At the DFT-r2SCAN level, lead magnesium selenide (PbMg5Se6) in C2/m shows a ⟨d⟩ from the Mg site to its 6 NNs of 2.780 Å.

At the DD-PBE0 level, lithium ruthenium fluoride (LiRuF6) in P312 (+3% (11-20) biaxial strain, out-of-plane dimension fixed) shows a calculated band gap of 6.3 eV.

According to DFT-r2SCAN, lead mercury selenide (Pb3Hg2Se5) in R3m has a me* of 0.15 mₑ.

According to LAK, strontium iridium germanide (SrIr2Ge2) in I4/mmm has a calculated band gap of 0.0 eV.

At the WC level, CsRbH2Br4 in I422 shows a ΔEf of -1.3 eV/atom.

According to AM05, intermetallic Co2PtNi in I4/mmm ((100) biaxial strain, ε = -1%) has a net spin moment of 1.1 μB/atom.

At the BEEF-vdW level, Rb4ClBr3 in Pm-3m (under uniaxial strain of -1.2% in the [110] direction) shows a min. optical phonon freq. at Γ (imag. as negative) of 28.51 1/cm.

According to DFT-HSE06, intermetallic SrZnPd4 in Cmmm has an atomic volume of 19 Å3/atom.

According to optB88-vdW, MnFe2Co in R-3m has a net spin moment of 2.3 μB/atom.

At the PET-MAD-S 1.6 (machine-learned potential) level, Pb5Se4Te in R-3m shows a single-crystal elastic constant C44 of 36.17 GPa, a Voigt-Reuss-Hill Poisson ratio ν_VRH of 0.292, a polycrystalline longitudinal sound velocity of 3.049 km/s, an aggregate shear-wave velocity VS of 1.653 km/s and an elastic Debye temperature θD of 175.4 K.

According to DFT-HSE06, iron manganese boride (Fe3MnB2) in Fmm2 has a net spin moment of 1.9 μB/atom.

According to optPBE-vdW, Sn2Ge7Si in Imm2 has a N(E) within ~0.4 eV of EF of 0.068 states/eV per atom.

According to MS-B86bl, MgSnCu4 in F-43m has an atomic volume of 14 Å3/atom.

According to DFT-HSE06, silver copper hafnium selenide (AgCuHfSe3) in Cmcm has a calculated lowest direct bandgap of 0.988 eV and a directional harmonic mean hole mass ⟨1/mh*⟩⁻¹ of 0.369 mₑ.

According to OFR2, intermetallic NbAuAl in P6_3/mmc has a ΔEf of -0.3 eV/atom.

According to DFT-r2SCAN, tantalum silicide (TaSi2) in Cmcm has an atomic volume of 15 Å3/atom. When TaSi2 (P6422) is measured, the volume is 14.47 Å³/atom (diffraction).